Task: estimate the GW (G0W0 from r2SCAN) result for NbAlO$_{4}$ (space group Cmcm).
Answer: calculated band gap 5.88 eV

Task: estimate the r2SCAN-L result for Zn$_{2}$ScCaGe$_{2}$ (space group P$\bar{3}$m1) (remark: doubtful: it includes the strain energy of another functional's geometry).
Answer: formation energy -0.54 eV per atom

Task: estimate the DFT (PBEsol) result for SnBaO$_{3}$ (space group R$\bar{3}$) (pressure: 15 GPa).
Answer: volume 14.0 Å³ per atom
Experimentally, SnBaO3 (Pm-3m) at ambient pressure has a volume of 13.87 Å³/atom (diffraction).

Q: What does DFT (PBEsol) give for YbLaH$_{2}$O$_{4}$ (space group Pm) ((100) biaxial strain, ε = -0.8%)?
A: The volume is 11.4 Å³ per atom.

Q: What does DFT (PBEsol) give for GaMnNb (space group I4mm)?
A: The lowest optical phonon at the zone centre (negative if imaginary) is 135.4 cm⁻¹.

Q: What does DFT-LDA give for Sn$_{3}$In$_{3}$Cu$_{4}$Sb$_{2}$ (space group R3m)?
A: The calculated band gap is 0.00 eV.

Q: What does PET-OMat-S (machine-learned potential) give for SnCu$_{2}$Sb (space group Amm2)?
A: The formation energy is 0.06 eV per atom.

Task: estimate the GFN1-xTB (tight binding) result for Si$_{5}$Ge$_{4}$Sn (space group Imm2).
Answer: lowest optical phonon at the zone centre (negative if imaginary) 37.37 cm⁻¹

Task: estimate the HSE06 hybrid DFT result for AgBC$_{4}$N$_{4}$ (space group P$\bar{4}$3m).
Answer: bulk modulus 33 GPa

Task: estimate the HSE06 hybrid DFT result for SrB$_{2}$S$_{4}$ (space group R$\bar{3}$).
Answer: volume 22.9 Å³ per atom
Experiment gives it a volume of 21.93 Å³/atom (diffraction).

Q: What does revM11 give for C$_{2}$H$_{8}$MnN$_{2}$O$_{4}$Te$_{2}$ (space group P2$_{1}$/c) (pressure: 8 GPa)?
A: The calculated band gap is 7.83 eV.

Q: What does MS-B86bl give for TiGa7 (space group Fm-3m) (-0.5% biaxial strain in the (001) plane)?
A: The calculated band gap is 0.00 eV.

Q: What does DFT (PBEsol) give for Pd4AuCuSn2 (space group Pmmm) (-3% biaxial strain in the (001) plane)?
A: The lowest optical phonon at the zone centre (negative if imaginary) is 53.09 cm⁻¹.

Task: estimate the DFT (PBEsol) result for Co$_{2}$Mn$_{2}$TiZr (space group P$\bar{4}$m2).
Answer: volume 12.8 Å³ per atom

Q: What does SCAN give for Al$_{3}$InTe$_{4}$ (space group P6$_{3}$mc)?
A: The onset of strong absorption (10 per μm) is 2.679 eV, the reflectance at 589 nm is 28.75 %, the refractive index at 589 nm is 3.312, the extinction coefficient at 589 nm is 0.034, the refractive index at 193 nm is 1.090 and the extinction coefficient at 193 nm is 2.425.

Task: estimate the HSE06 hybrid DFT result for TaSiC$_{2}$ (space group P$\bar{4}$m2) (fixed TiSiC$_{2}$ cell).
Answer: density of states within about 0.2 eV of the Fermi level 0.398 states/eV per atom and mean Fermi velocity 4.997 10⁵ m/s

Q: What does PET-OMat-S (machine-learned potential) give for Al6AsSb5 (space group Pmm2) (remark: without LO-TO splitting)?
A: The highest zone-center phonon is 337 cm⁻¹.

Q: What does WC give for Si$_{5}$C$_{3}$ (space group P$\bar{4}$m2) (pressure: 6 GPa) (remark: doubtful)?
A: The density of states within about 0.2 eV of the Fermi level is 0.230 states/eV per atom.

Task: estimate the rVV10 result for C3H9ClPb (space group P21/m).
Answer: electron effective mass 0.70 electron masses

Q: What does DFT (PBEsol) give for LaKBr$_{4}$ (space group P4/mmm)?
A: The elastic constant C33 is 33.89 GPa, the elastic constant C44 is 6.83 GPa, the Poisson's ratio (Hill average) is 0.305, the longitudinal speed of sound in a polycrystal is 3.130 km/s, the transverse speed of sound in a polycrystal is 1.659 km/s and the elastic Debye temperature is 172.1 K.

Q: What does HSE06 hybrid DFT give for Al$_{4}$Ga$_{2}$InSc$_{3}$As$_{10}$ (space group C2)?
A: The formation energy is -0.68 eV per atom.

Q: What does PET-OMat-S (machine-learned potential) give for MoW$_{4}$Ta$_{2}$ (space group R$\bar{3}$m) (+2.4% axial strain along [0001] at fixed cross-section)?
A: The energy relative to the unstrained cell is 10.68 meV/atom and the uniaxial stress, positive in tension is 8.326 GPa.

Task: estimate the HSE06 hybrid DFT result for Zn$_{4}$HgCdO$_{6}$ (space group P3m1) (remark: doubtful: it includes the strain energy of another functional's geometry).
Answer: formation energy -1.18 eV per atom

Task: estimate the HISS result for Cu$_{6}$Co$_{3}$TiZr$_{2}$ (space group Fmmm) ((001) biaxial strain, ε = +1.6%).
Answer: calculated band gap 0.00 eV

Task: estimate the r2SCAN meta-GGA result for Ta3Nb2W3 (space group Immm).
Answer: lattice constant a 3.240 Å, lattice constant b 4.603 Å, lattice constant c 18.33 Å, density 15.55 g/cm³ and mean distance to the nearest neighbour 2.767 Å

Q: What does HSE06+D3 give for C$_{20}$H$_{8}$N$_{2}$S$_{4}$ (space group P2$_{1}$/c)?
A: The lattice constant a is 11.37 Å, the lattice constant b is 5.023 Å, the lattice constant c is 18.14 Å, the density is 1.646 g/cm³, the mean distance to the nearest neighbour is 1.271 Å and the β of the conventional cell is 128.0 °.
Experimentally, C20H8N2S4 (P21/c) has a = 11.247, b = 5.014 Å (single crystal, 173.1 K, single-crystal X-ray diffraction, on the paper's own axes).

Task: estimate the HSE06 hybrid DFT result for CdGeI$_{4}$ (space group C2/m).
Answer: calculated smallest direct gap 2.882 eV

Q: What does r2SCAN+rVV10 give for SnVTa$_{2}$Se$_{8}$ (space group P3m1) (-3% axial strain along [11$\bar{2}$0] at fixed cross-section)?
A: The magnetic moment is 0.10 μB per atom.

Q: What does PET-OMat-S (machine-learned potential) give for HfIr5Cd4 (space group P4/mmm)?
A: The bulk modulus is 166 GPa.

Q: What does DFT-LDA give for MoNi$_{2}$Te$_{6}$ (space group C2/m) (remark: not the ground state)?
A: The calculated band gap is 0.00 eV.

Q: What does r2SCAN+SOC give for Ga2As2Se3Te3 (space group P2/m) (+1% uniaxial strain along [010])?
A: The density of states within about 0.2 eV of the Fermi level is 0.308 states/eV per atom.

Q: What does EAM (force field) give for Co$_{7}$Fe$_{2}$ (space group P$\bar{3}$1m)?
A: The bulk modulus is 165 GPa.